IrI3 (C2/m): theory against experiment

Density: calculated: r2SCAN+rVV10 7.26 g/cm³; r2SCAN+D4 7.14 g/cm³ | lab: 7.4 g/cm³ (monoclinic)
Band gap: calculated: optB86b-vdW 1.11 eV; RS-DDH+SOC 2.19 eV; rVV10 1.00 eV; hybrid DFT (HSE06) 2.24 eV; DFT (LDA) 1.02 eV; r2SCAN+rVV10 1.42 eV; TASK 1.73 eV; r2SCAN+D4 1.46 eV; rev-vdW-DF2 1.09 eV; DFT (r2SCAN) 1.44 eV | lab: 1.49 eV (powder, 295 K, diffuse reflectance)